DFT results

Calculations on rutile GeO<sub>2</sub> (P4<sub>2</sub>/mnm) (temperature: 300) with r²SCAN yield a r2SCAN Boltzmann-transport lattice thermal conductivity κ<sub>l</sub> along the best-conducting direction at room temperature of 62.23 W/(m K), a r2SCAN-BTE orientationally averaged lattice thermal conductivity at room temperature in the isotopically pure limit of 49.33 W/(m K), a four-phonon scattering fraction for heat-carrying modes at room temperature from the Boltzmann transport equation with r2SCAN of 2.5 %, a phonon MFP at 50% of cumulative κ<sub>L</sub> at room temperature from the Boltzmann transport equation with r2SCAN of 62.1 nm, a lattice contribution to the thermal conductivity along a at room temperature (Boltzmann transport, r2SCAN functional) of 39.01 W/(m K) and a κ<sub>lat</sub>,b (300 K, BTE, r2SCAN) of 39.01 W/(m K). Measurements on GeO2 (P42/mnm) find a thermal conductivity of 52.9 W/(m K) (film, 1100 nm, along c, 300 K, time-domain thermoreflectance).

With r²SCAN, we obtain for Be<sub>4</sub>O<sub>7</sub>Se (P1) a r2SCAN Boltzmann-transport lattice thermal conductivity κ<sub>l</sub> along the best-conducting direction at room temperature of 9.33 W/(m K).

Calculations on CdIn3SnP5 (C2221) (temperature: 300) with r2SCAN+rVV10 yield a r2SCAN Boltzmann-transport lattice thermal conductivity κ<sub>l</sub> along the best-conducting direction at room temperature of 26.14 W/(m K), a r2SCAN-BTE orientationally averaged lattice thermal conductivity at room temperature in the isotopically pure limit of 25.18 W/(m K), a four-phonon scattering fraction for heat-carrying modes at room temperature from the Boltzmann transport equation with r2SCAN of 20.7 %, a phonon MFP at 50% of cumulative κ<sub>L</sub> at room temperature from the Boltzmann transport equation with r2SCAN of 388.7 nm, a lattice contribution to the thermal conductivity along a at room temperature (Boltzmann transport, r2SCAN functional) of 21.05 W/(m K) and a κ<sub>lat</sub>,b (300 K, BTE, r2SCAN) of 25.60 W/(m K).

Calculations on HfCaTeO<sub>6</sub> (P312) (temperature: 300) with r²SCAN yield a r2SCAN Boltzmann-transport lattice thermal conductivity κ<sub>l</sub> along the best-conducting direction at room temperature of 7.26 W/(m K), a r2SCAN-BTE orientationally averaged lattice thermal conductivity at room temperature in the isotopically pure limit of 6.02 W/(m K), a four-phonon scattering fraction for heat-carrying modes at room temperature from the Boltzmann transport equation with r2SCAN of 4.4 %, a phonon MFP at 50% of cumulative κ<sub>L</sub> at room temperature from the Boltzmann transport equation with r2SCAN of 31.5 nm, a lattice contribution to the thermal conductivity along a at room temperature (Boltzmann transport, r2SCAN functional) of 7.26 W/(m K) and a κ<sub>lat</sub>,b (300 K, BTE, r2SCAN) of 7.26 W/(m K).